We ran MACE-MPA-0 (machine-learned potential) on PtPdNi2Si4 in No. 6 (+2% biaxial strain in the (001) plane, other dimensions held) and found that its E(ε) − E(0) is 11.40 meV per atom and its direction-averaged in-plane stress σip (positive for tension) is 6.295 GPa.
We ran PBEsol on wurtzite indium mononitride in No. 186 (-3.6% biaxial strain in the (11-20) plane, other dimensions held) and found that its E(ε) − E(0) is 41.84 meV per atom and its direction-averaged in-plane stress σip (positive for tension) is -12.60 GPa.
We ran PBE on ordered W0.4Mo0.6 in No. 12 (-0.75% uniaxial strain along [100]) and found that its average DOS within approximately ±0.2 eV of the Fermi level is 0.542 states/eV per atom.
We ran r2SCAN+D3(BJ) on niobium oxide trichloride in No. 113 (+3.6% uniaxial strain along [100], other dimensions held) (remark: doubtful) and found that its orientationally averaged effective hole mass (harmonic average) is 3.251 m0.
We ran HSE06 on In3Ga2P3As2 in No. 44 (-1.5% biaxial strain in the (010) plane) and found that its theoretical energy gap is 1.43 eV.
When HfZr2TiO8 in No. 21 is calculated with PBEsol, the mean atomic volume is 13.4 A^3/atom.
When ordered In0.5Ga0.5N in No. 8 (+1.5% uniaxial strain along [010]) is calculated with PBE, the orientationally averaged effective hole mass (harmonic average) is 0.157 m0, the E(ε) − E(0) is 1.805 meV per atom and the tension-positive uniaxial stress is 2.854 GPa.
When YSc2N3 in No. 164 is calculated with PET-MAD-S 1.6 (machine-learned potential), the enthalpy of formation is -2.10 eV per atom.
We ran r2SCAN on Ga3As2Sb in No. 119 and found that its mean atomic volume is 24.7 A^3/atom.
We ran optB88-vdW on Lu2Ni12P7 in No. 174 (+1.5% biaxial strain in the (0001) plane) and found that its average DOS within approximately ±0.4 eV of the Fermi level is 0.530 states/eV per atom.
We ran PBE on ordered PtGe0.5Si0.5 in No. 6 and found that its enthalpy of formation is -0.49 eV per atom.
We ran PBEsol on ScGaO3 in No. 194 (+2% biaxial strain in the (0001) plane, other dimensions held) (remark: doubtful) and found that its E(ε) − E(0) is 11.25 meV per atom.
We ran PBEsol+U on titanium(IV) oxide in No. 137 (at 4 GPa) and found that its conduction-band effective mass is 0.83 m0. When TiO2 (anatase, I41/amd) at ambient pressure is measured, the electron mass is 1 m_e (approximate).
When Mg3Cd2Zn3O8 in No. 156 (+3% uniaxial strain along [1-100], other dimensions held) is calculated with PBE, the theoretical minimum vertical band gap is 0.661 eV.
When ZrVN2 in No. 166 (at 8 GPa) is calculated with r2SCAN, the unit cell dimension a is 3.091 Å, the c is 14.64 Å, the theoretical density is 6.999 g/cc, the ⟨dNN⟩ is 2.138 Å, the shortest V nearest-neighbour distance is 2.112 Å and the distance from vanadium to the furthest atom in its first coordination sphere is 2.112 Å.
We ran SevenNet-l3i5+D3(BJ) (machine-learned potential) on CaIn2Te4 in No. 82 and found that its elastic stiffness coefficient c11 is 49.46 GPa, its elastic stiffness coefficient c12 is 18.50 GPa, its elastic stiffness coefficient c13 is 14.90 GPa, its elastic stiffness coefficient c33 is 13.13 GPa and its elastic stiffness coefficient c44 is 3.73 GPa.
We ran PBE+D4 on wurtzite aluminium arsenide in No. 186 (on the lattice of GaAs) and found that its incompressibility is 74 GPa. In the lab, unstrained AlAs (zincblende, F-43m) shows a bulk modulus of 77 GPa.
When Sr2CeWS6 in P4/mmm is calculated with PBE (remark: doubtful), the net magnetic moment μ is 0.00 Bohr magnetons per atom.
We ran PBEsol on InAuO in No. 123 and found that its mean atomic volume is 17.1 A^3/atom.
When ordered Ga0.75Al0.25N in No. 8 (+1% biaxial strain in the (001) plane) is calculated with PET-OMat-S (machine-learned potential), the E(ε) − E(0) is 2.538 meV per atom and the direction-averaged in-plane stress σip (positive for tension) is 3.478 GPa.
We ran PBEsol+D3(BJ) on a two-dimensional crystal of Bi2Te2Se (+1.6% biaxial strain in its plane) and found that its orientationally averaged effective hole mass (harmonic average) is 0.570 m0.
We ran SevenNet-l3i5 (machine-learned potential) on Mg2Zn2S3Se in No. 156 and found that its enthalpy of formation is -1.08 eV per atom.
We ran PBEsol on titanium orthosilicate in No. 65 (+1.5% uniaxial strain along [001]) (remark: doubtful) and found that its ε(0) is 98.1. In the lab, Ti0.5Si0.5O2 (alloy) shows a static permittivity of 23 (sol-gel film calcined at 600 C, 0.5 kHz to 13 MHz, approximate).
We ran HSE06@PBE on alpha-gallium mononitride and found that its theoretical energy gap is 2.92 eV. Experiment gives it a band gap of 3.45 eV (298 K, direct).
When KScO2 in No. 166 (-1.6% biaxial strain in the (0001) plane) is calculated with PBE, the theoretical energy gap is 3.61 eV.
When Co2Pd2Fe in No. 160 is calculated with PBEsol, the enthalpy of formation is 0.07 eV per atom.
When HfTi2GeO8 in No. 6 is calculated with PBEsol, the unit cell dimension a is 6.067 Å, the b is 3.800 Å, the c is 8.954 Å, the theoretical density is 3.820 g/cc, the ⟨dNN⟩ is 1.841 Å and the β angle of the conventional unit cell is 90.02 degrees.
We ran PBEsol on cobalt digermanide in No. 164 and found that its mean atomic volume is 14.1 A^3/atom.
When PdCrO2 in No. 12 (+3% uniaxial strain along [010], other dimensions held) is calculated with HSE03, the largest on-site spin moment is 2.359 μ_B. In the lab, PdCrO2 (R-3m) shows an ordered moment of 2.2 μB (for Cr, at 2 K, by neutron diffraction, on a single crystal).
We ran PBEsol on ZrTa2Nb3N6 in No. 8 (+1.5% uniaxial strain along [001]) and found that its average DOS within approximately ±0.4 eV of the Fermi level is 0.278 states/eV per atom, its E(ε) − E(0) is 3.611 meV per atom and its tension-positive uniaxial stress is 7.088 GPa.
When PtCo3GeSi3 in R3 (at 7.5 GPa) is calculated with r2SCAN, the theoretical energy gap is 0.00 eV.
When GeSc3SbSe7 in No. 156 is calculated with rVV10, the mean atomic volume is 25.4 A^3/atom.